DFT results

* Fe2CoPd [P4/mmm], -0.8% uniaxial strain along [100]: GGA-PBE volume per atom 12.7 Å3/atom
* B4N3Sb [P-6m2]: PBE+D3(BJ) volume per atom 12.8 Å3/atom
* D022 VPt3, -2% strain applied along the [110] axis: MEAM (force field) volume per atom 14.4 Å3/atom [expt.: unstrained VPt3 (I4/mmm): volume 14.58 Å³/atom (diffraction)]
* wurtzite BP, -1% (0001) biaxial strain: r²SCAN volume per atom 11.4 Å3/atom [expt.: unstrained BP (F-43m): volume 11.77 Å³/atom (diffraction)]